Computed values

compound  symmetry  functional  remark  result  experiment
lithium niobite (LiNbO₂)  P6₃/mmc  r2SCAN meta-GGA  -  largest phonon frequency in the Brillouin zone 733 cm^-1; highest zone-centre LO frequency 733 cm^-1; average phonon frequency 390 cm^-1; Debye temperature from the mean phonon frequency 749 K; largest phonon band gap 0 cm^-1; E_ZPE 72.6 meV per atom  -
PdGeTeS2  C2/m  r²SCAN+rVV10  -  largest phonon frequency in the Brillouin zone 415 cm^-1; highest zone-centre LO frequency 415 cm^-1; average phonon frequency 193 cm^-1; Debye temperature from the mean phonon frequency 371 K; largest phonon band gap 44 cm^-1; E_ZPE 35.9 meV per atom  -
Ag₂P₃O₉  P6₃/mcm  r2SCAN meta-GGA  has imaginary modes; may be too low, without LO-TO splitting  largest phonon frequency in the Brillouin zone 1178 cm^-1  -
copper germanium sulfide (Cu₂GeS₃)  P31m  r2SCAN meta-GGA  -  largest phonon frequency in the Brillouin zone 381 cm^-1  -
Nd₂(C₃H₂O₆)₃·6H₂O  R32  r²SCAN+rVV10  -  largest phonon frequency in the Brillouin zone 3609 cm^-1; highest zone-centre LO frequency 3609 cm^-1; average phonon frequency 955 cm^-1; Debye temperature from the mean phonon frequency 1832 K; largest phonon band gap 1224 cm^-1; E_ZPE 177.6 meV per atom  -
FeH2P2O7  C2/c  r²SCAN+U  -  largest phonon frequency in the Brillouin zone 2935 cm^-1; highest zone-centre LO frequency 2935 cm^-1; average phonon frequency 691 cm^-1; Debye temperature from the mean phonon frequency 1325 K; largest phonon band gap 1371 cm^-1; E_ZPE 128.5 meV per atom  -
BaGeTeO₆  P-31c  r2SCAN meta-GGA  -  largest phonon frequency in the Brillouin zone 734 cm^-1; highest zone-centre LO frequency 734 cm^-1; average phonon frequency 385 cm^-1; Debye temperature from the mean phonon frequency 739 K; largest phonon band gap 46 cm^-1; E_ZPE 71.7 meV per atom  -
Ba₃MnUS₆  R-3c  r²SCAN+rVV10  -  largest phonon frequency in the Brillouin zone 319 cm^-1; average phonon frequency 160 cm^-1; Debye temperature from the mean phonon frequency 308 K; largest phonon band gap 11 cm^-1; E_ZPE 29.8 meV per atom; specific heat at constant volume at 298 K 0.288 J/(g K)  -
CaAl₂SiO₆  Cc  r2SCAN meta-GGA  -  largest phonon frequency in the Brillouin zone 1092 cm^-1; highest zone-centre LO frequency 1091 cm^-1; average phonon frequency 479 cm^-1; Debye temperature from the mean phonon frequency 919 K; largest phonon band gap 17 cm^-1; E_ZPE 89.1 meV per atom  CaAl2SiO6 (alloy, C2/c): Debye temperature = 820 K (calorimetric, T^3 law applied to the lowest-temperature adiabatic heat capacities)
MgCdGe₂As₄  I-4  r²SCAN+rVV10  -  largest phonon frequency in the Brillouin zone 314 cm^-1; highest zone-centre LO frequency 314 cm^-1; average phonon frequency 176 cm^-1; Debye temperature from the mean phonon frequency 337 K; largest phonon band gap 29 cm^-1; E_ZPE 32.7 meV per atom  -
Fe₂Co  Cmmm  r2SCAN meta-GGA  -  largest phonon frequency in the Brillouin zone 333 cm^-1; average phonon frequency 233 cm^-1; Debye temperature from the mean phonon frequency 447 K; largest phonon band gap 0 cm^-1; E_ZPE 43.3 meV per atom; specific heat at constant volume at 298 K 0.393 J/(g K)  -
La₃Fe₂O₁₀  C2/m  r²SCAN+U  may be too low, without LO-TO splitting  largest phonon frequency in the Brillouin zone 653 cm^-1  -
SrAcAl₃O₇  Cmm2  r2SCAN meta-GGA  -  largest phonon frequency in the Brillouin zone 943 cm^-1; highest zone-centre LO frequency 943 cm^-1; average phonon frequency 406 cm^-1; Debye temperature from the mean phonon frequency 778 K; largest phonon band gap 66 cm^-1; E_ZPE 75.4 meV per atom  -
KNaNbOF₅  Pna2₁  r2SCAN meta-GGA  -  largest phonon frequency in the Brillouin zone 959 cm^-1; highest zone-centre LO frequency 959 cm^-1; average phonon frequency 269 cm^-1; Debye temperature from the mean phonon frequency 517 K; largest phonon band gap 290 cm^-1; E_ZPE 50.1 meV per atom  -
Zr₂Al₄C₅  R-3m  r2SCAN meta-GGA  -  largest phonon frequency in the Brillouin zone 813 cm^-1; average phonon frequency 434 cm^-1; Debye temperature from the mean phonon frequency 833 K; largest phonon band gap 17 cm^-1; E_ZPE 80.7 meV per atom; specific heat at constant volume at 298 K 0.543 J/(g K)  -
neodymium dioxymonocyanamide (Nd₂O₂(CN₂))  P-3m1  r2SCAN meta-GGA  -  largest phonon frequency in the Brillouin zone 2205 cm^-1; highest zone-centre LO frequency 2204 cm^-1; average phonon frequency 436 cm^-1; Debye temperature from the mean phonon frequency 837 K; largest phonon band gap 716 cm^-1; E_ZPE 81.1 meV per atom  -
K2SrCeSe4  P2/m  r²SCAN+rVV10  -  largest phonon frequency in the Brillouin zone 214 cm^-1; highest zone-centre LO frequency 214 cm^-1; average phonon frequency 120 cm^-1; Debye temperature from the mean phonon frequency 230 K; largest phonon band gap 0 cm^-1; E_ZPE 22.3 meV per atom  -
HfTi3C4  Pm-3m  r2SCAN meta-GGA  -  largest phonon frequency in the Brillouin zone 831 cm^-1; average phonon frequency 417 cm^-1; Debye temperature from the mean phonon frequency 800 K; largest phonon band gap 0 cm^-1; E_ZPE 77.5 meV per atom; specific heat at constant volume at 298 K 0.383 J/(g K)  -
Mn₄Al₁₃Si₄  F-43m  r2SCAN meta-GGA  -  largest phonon frequency in the Brillouin zone 487 cm^-1; average phonon frequency 259 cm^-1; Debye temperature from the mean phonon frequency 497 K; largest phonon band gap 50 cm^-1; E_ZPE 48.2 meV per atom; specific heat at constant volume at 298 K 0.666 J/(g K)  -
Hg₂CdZnS₄  I-42m  r2SCAN meta-GGA  -  largest phonon frequency in the Brillouin zone 308 cm^-1; highest zone-centre LO frequency 302 cm^-1; average phonon frequency 168 cm^-1; Debye temperature from the mean phonon frequency 323 K; largest phonon band gap 59 cm^-1; E_ZPE 31.3 meV per atom  -
Sr₆TaO₈  Fm-3m  r2SCAN meta-GGA  may be too low, without LO-TO splitting  largest phonon frequency in the Brillouin zone 686 cm^-1  -
Zr₅Al₃C  P6₃/mcm  r2SCAN meta-GGA  -  largest phonon frequency in the Brillouin zone 657 cm^-1  -
BaGaAlO₄  C2  r2SCAN meta-GGA  -  largest phonon frequency in the Brillouin zone 902 cm^-1; highest zone-centre LO frequency 893 cm^-1; average phonon frequency 371 cm^-1; Debye temperature from the mean phonon frequency 713 K; largest phonon band gap 41 cm^-1; E_ZPE 69.1 meV per atom  -
Rb₂KTl₃Cl₆  C2/m  r²SCAN+rVV10  -  largest phonon frequency in the Brillouin zone 188 cm^-1; highest zone-centre LO frequency 188 cm^-1; average phonon frequency 89 cm^-1; Debye temperature from the mean phonon frequency 172 K; largest phonon band gap 0 cm^-1; E_ZPE 16.6 meV per atom  -
Ho2Si2O7  Pnma  r2SCAN meta-GGA  -  largest phonon frequency in the Brillouin zone 1078 cm^-1; highest zone-centre LO frequency 1078 cm^-1; average phonon frequency 448 cm^-1; Debye temperature from the mean phonon frequency 859 K; largest phonon band gap 182 cm^-1; E_ZPE 83.2 meV per atom  -
antimony telluroiodide (SbTeI)  C2/m  r²SCAN+rVV10  -  largest phonon frequency in the Brillouin zone 179 cm^-1; highest zone-centre LO frequency 179 cm^-1; average phonon frequency 89 cm^-1; Debye temperature from the mean phonon frequency 171 K; largest phonon band gap 0 cm^-1; E_ZPE 16.6 meV per atom  -
YScCr₂O₈  F222  r²SCAN+U  may be too low, without LO-TO splitting  largest phonon frequency in the Brillouin zone 951 cm^-1  -
SrLaON  Pmma  r2SCAN meta-GGA  -  largest phonon frequency in the Brillouin zone 558 cm^-1; highest zone-centre LO frequency 558 cm^-1; average phonon frequency 230 cm^-1; Debye temperature from the mean phonon frequency 441 K; largest phonon band gap 0 cm^-1; E_ZPE 42.8 meV per atom  -
Mg(VO)₂(PO₄)₂  C2/m  r²SCAN+U  -  largest phonon frequency in the Brillouin zone 1286 cm^-1; highest zone-centre LO frequency 1282 cm^-1; average phonon frequency 497 cm^-1; Debye temperature from the mean phonon frequency 953 K; largest phonon band gap 200 cm^-1; E_ZPE 92.4 meV per atom  -
SiO2  R-3  r2SCAN meta-GGA  -  largest phonon frequency in the Brillouin zone 1236 cm^-1; highest zone-centre LO frequency 1236 cm^-1; average phonon frequency 566 cm^-1; Debye temperature from the mean phonon frequency 1085 K; largest phonon band gap 225 cm^-1; E_ZPE 105.2 meV per atom  SiO2 (alpha-quartz, P3121): Debye temperature = 572 K (single crystal, 298 K, from elastic constants)
BaAg₂S₂  P-3m1  r2SCAN meta-GGA  -  largest phonon frequency in the Brillouin zone 267 cm^-1; average phonon frequency 124 cm^-1; Debye temperature from the mean phonon frequency 238 K; largest phonon band gap 35 cm^-1; E_ZPE 23.1 meV per atom; specific heat at constant volume at 298 K 0.287 J/(g K)  -
low-barium disilicate  -  r2SCAN meta-GGA  -  largest phonon frequency in the Brillouin zone 1137 cm^-1; highest zone-centre LO frequency 1137 cm^-1; average phonon frequency 472 cm^-1; Debye temperature from the mean phonon frequency 906 K; largest phonon band gap 106 cm^-1; E_ZPE 87.8 meV per atom  -